| crystal | space group | case | method | result | lab value |
|---|---|---|---|---|---|
| ordered GaP0.5As0.5 | P-4m2, tetragonal | - | PET-OMat-S (machine-learned potential) | energy of formation -0.37 eV per atom | - |
| Fe2P-type Pd2Ge | - | - | PET-MAD-S 1.6 (machine-learned potential) | volume 15.1 Å³ per atom | - |
| thortveitite-type Cd2As2O7 | C2/m, monoclinic | - | DFT-PBE | volume 14.4 Å³ per atom | volume = 13.55 Å³/atom (293 K, diffraction) |
| Ga2In3As3Sb2 | R3m, rhombohedral | - | DFT-PBEsol | energy of formation -0.14 eV per atom | - |
| ThGe2 | Cmcm | (001) surface, 9.9 Å film | DFT-PBEsol | calculated band gap 0.00 eV | - |
| Ge5SSe2Te2(11-20) surface | R3m, rhombohedral | 8.0-Å-thick slab | LAK | electron affinity 3.90 eV | - |
| AgCo(10-10) surface | R-3m, rhombohedral | 3.9-Å-thick slab | DFT-PBE | work function 4.53 eV | - |
| MgTi(110) surface | Pm-3m, cubic | 9.4-Å-thick slab | DFT-r2SCAN | surface energy 1.24 J/m² | - |